Simulation summary

compound & symmetry & case & experiment & method & result \\
\hline
Hf2C & P-3m1 & on the lattice of Ta2C & - & HSE06 & electronic DOS in a window of about ±0.2 eV centered on the Fermi energy 0.360 states/eV per atom; average Fermi velocity 4.574 10⁵ m/s; Hill-averaged shear modulus G$_H$ 112.8 GPa; VRH-averaged elastic modulus E 296.6 GPa; single-crystal elastic constant C11 519.2 GPa; single-crystal elastic constant C12 120.6 GPa \\
W$_2$MoSiC$_4$ & P3m1 & -2% equibiaxial strain in (0001) & - & r2SCAN & electronic DOS in a window of about ±0.4 eV centered on the Fermi energy 0.467 states/eV per atom; strain-induced change in total energy 11.82 meV per atom; average in-plane stress (tensile positive) -8.257 GPa \\
vanadium(II) sulfide & Pnma & -2.4% (010) biaxial strain, out-of-plane dimension fixed & - & PBEsol & electronic DOS in a window of about ±0.2 eV centered on the Fermi energy 0.831 states/eV per atom; strain-induced change in total energy 21.86 meV per atom; average in-plane stress (tensile positive) -11.72 GPa \\
Cs$_2$AsGeH & P2$_1$/m & - & - & rev-vdW-DF2 & computed min. direct gap 0.249 eV \\
TiN & F-43m & - & TiN (phase not stated): band gap = 0 eV (metallic, no gap) & HSE06 & computed VBM–CBM gap 0.00 eV \\
Ga$_3$PBiSb & P3m1 & - & - & LDA & formation energy from the elements -0.10 eV per atom \\
ordered Zr$_{0.5}$Ti$_{0.5}$Se$_2$ & P2/m & -2% [010] uniaxial strain & unstrained Zr0.5Ti0.5Se2 (P2/m): volume = 23.13 Å³/atom (diffraction) & LDA & V/N 21.3 A^3/atom \\
Ba2Sc2O5 & Pbam & at 6 GPa & - & OFR2 & V/N 14.6 A^3/atom \\